DFT results

compound & space group & system & method & result & measured \\
\hline
As2 In1 Ru1 & Pmn2_1, orthorhombic & - & r²SCAN+rVV10 & volume 19 Å³ per atom & - \\
Co4Pt & I4/m & (101) surface & r2SCAN & surface energy 2.2 J/m² & - \\
Cr1 Mo4 Ta1 Te6 & Pm, monoclinic & - & r²SCAN+rVV10 & density 7.06 g/cm³; energy above competing phases 130 meV/atom; cohesive energy 4.45 eV/atom; states at Fermi level 0.41 per eV per atom & - \\
Fe3 O6 Rb1 Sr1 & P2_1, monoclinic & - & r²SCAN+U & formation energy -2.0 eV per atom & - \\
Be7 Cu20 O40 Zn3 & I-4m2, tetragonal & - & r2SCAN & density 5.64 g/cm³; energy above competing phases 90 meV/atom; cohesive energy 4.28 eV/atom & - \\
Mo1 S4 Sc1 Zn1 & Imma, orthorhombic & - & r2SCAN & volume 20 Å³ per atom & - \\
Sr3RuSb3 & P3m1 & - & r2SCAN & largest atomic moment 0.36 μB; magnetisation 0.01 T; size of the spin polarisation at Fermi level 4 %; lead of parallel spins over the best other order 5 meV per magnetic atom & - \\
Cu2 Ni1 S5 W1 & P1, triclinic & - & r²SCAN+rVV10 & magnetic moment 0.0 μB per atom & - \\
Ba4 Nb3 O12 Ti1 & Im-3m, cubic & double counting: fixed, bands: r2scan, kelvin: 600 & r²SCAN+DMFT at 600 K with a fixed double counting, paramagnetic & paramagnet's gap by DMFT 0.0 eV; mass enhancement by DMFT 1.25; electronic heat capacity coefficient γ by DMFT, per formula unit 16.8 mJ/(mol K²); paramagnet's largest lasting local moment along one axis by DMFT 0.17 μB; largest instantaneous local moment along one axis by DMFT 1.45 μB & - \\
Al5 Ca2 F19 & P2_1/m, monoclinic & - & r2SCAN & shear modulus 57 GPa; Young's modulus 130 GPa & - \\
Ti2Zn3Si & P-1 & - & r2SCAN & formation energy -0.4 eV per atom & - \\
Ag2 K8 Mo1 S8 & Cc, monoclinic & (101) facet & r2SCAN & surface energy 0.2 J/m² & - \\
aluminium phosphate & Imma, orthorhombic & - & r2SCAN & volume 9 Å³ per atom & AlPO4 (P3121): volume 12.89 Å³/atom (diffraction) \\
strontium telluride & P6_3/mmc, hexagonal & - & a learned potential, on a structure that the potential relaxed and DFT didn't & volume by a learned potential, on a structure that it relaxed and DFT didn't 36.76 Å³ per atom; formation energy by a learned potential, on a structure that it relaxed and DFT didn't -1.958 eV per atom; energy above rivals by a learned potential, on a structure that it relaxed and DFT didn't 63 meV per atom & - \\
Cs1 H4 Li1 Mg1 & Pm, monoclinic & - & r2SCAN & magnetic moment 0.0 μB per atom & - \\
Ga1 Hf3 Si1 Ta1 & C2, monoclinic & - & HSE06 & calculated band gap 0.0 eV & - \\
Ba3 La2 O15 V5 & P4/mmm, tetragonal & - & r2SCAN & volume 12 Å³ per atom & - \\
Al3 B6 Fe8 Ni12 & Fm-3m, cubic & - & r2SCAN & largest atomic moment 2.41 μB; magnetisation 0.84 T; size of the spin polarisation at Fermi level 27 %; lead of parallel spins over the best other order 37 meV per magnetic atom & - \\
Ba3 Cr1 S5 & P6_3/mcm, hexagonal & - & r2SCAN & volume 25 Å³ per atom & - \\
NiFeHfO5 & P21/c & - & r²SCAN+U & largest atomic moment 3.83 μB; magnetisation 0.00 T; lead of parallel spins over the best other order -62 meV per magnetic atom & - \\
VPt2Sb3 & Pm & - & r²SCAN+rVV10 & volume 21 Å³ per atom & - \\
molybdenum trifluoride & Cmcm, orthorhombic & - & r²SCAN+U & shear modulus 19 GPa; Young's modulus 46 GPa & - \\
Cu1 Ga2 Si2 & Cmcm, orthorhombic & - & r2SCAN & formation energy 0.0 eV per atom & - \\
S3 Si1 Sn1 & C2/m, monoclinic & (001) facet & r²SCAN+rVV10 & ionization energy 6.1 eV & - \\